Q: What does PBE+D3(BJ) give for rock-salt LaAs [Fm-3m] (-2.4% biaxial strain in the (001) plane)?
A: The softest optical mode frequency at q = 0 (negative if unstable) is 120.4 cm^-1.

Task: estimate the GGA-PBEsol result for FeOsSb3As [Pm] (+3% uniaxial strain along [010], other dimensions held).
Answer: N(E) within ~0.2 eV of EF 0.444 states/eV per atom, strain energy Es 11.34 meV/atom and σ_uniaxial (tensile > 0) 5.834 GPa

In experiments on unstrained Te (crystalline tellurium (helical chains), P3121), the highest zone-centre phonon is 144 cm⁻¹ (Raman spectroscopy).
Q: What does MACE-MPA-0+D3(BJ) (machine-learned potential) give for trigonal tellurium [P3121] (-0.75% uniaxial strain along [11-20]) (remark: doubtful: it relaxed to a cell whose proportions differ from the given one's by over 8%; without LO-TO splitting)?
A: The highest phonon wavenumber at q = 0 (without LO–TO splitting) is 97 cm^-1.

Q: What does DFT-LDA give for TaMoCo4Ni2 intermetallic [Amm2] (+0.8% biaxial strain in the (010) plane)?
A: The N(E) within ~0.2 eV of EF is 0.887 states/eV per atom, the spin polarization around the Fermi energy is -21.48 %, the maximum local spin moment is 0.152 μB, the strain energy Es is 2.262 meV/atom and the mean biaxial stress (tension positive) is 4.140 GPa.

Q: What does r²SCAN give for PdPt3GeSi3 [Pm]?
A: The formation energy is -0.6 eV atom⁻¹.

Task: estimate the r²SCAN result for Ba2ZrTiO6 (barium zirconium titanium oxide) [P4mm] (at 6 GPa) (remark: doubtful: it includes the strain energy of another functional's geometry).
Answer: enthalpy with the Pmm2 phase taken as zero -10.10 meV/atom

Q: What does GGA-PBE give for CuAu-ordered Ga2SbAs (-1.6% biaxial strain in the (110) plane)?
A: The mean atomic volume is 26 Å^3/atom.

Task: estimate the r²SCAN result for MgScAgTl [F-43m].
Answer: DOS at the Fermi level 0.360 states/eV per atom and ⟨vF⟩ 7.201 10⁵ m/s

Q: What does HSE give for PbGeMo2Te6 [R3] (+3% biaxial strain in the (0001) plane)?
A: The calculated E_gap is 0.0 eV.

Task: estimate the PET-MAD-S 1.6 (machine-learned potential) result for Ni2GeSi [Pmc21] (+0.5% biaxial strain in the (010) plane).
Answer: mean atomic volume 13 Å^3/atom

Q: What does GGA-PBEsol give for InGaO3 (indium gallium oxide) [R32]?
A: The arithmetic mean of the Voigt and Reuss shear moduli is 74.94 GPa, the isotropic Young's modulus in the Voigt–Reuss–Hill (VRH) scheme is 198.7 GPa, the elastic stiffness coefficient c11 is 324.3 GPa, the elastic stiffness coefficient c12 is 166.8 GPa and the elastic stiffness coefficient c13 is 121.9 GPa.

Task: estimate the GGA-PBEsol result for a freestanding sheet of MoW3Se8 (molybdenum tungsten selenide) (+1% biaxial strain in its plane).
Answer: calculated E_gap 1.5 eV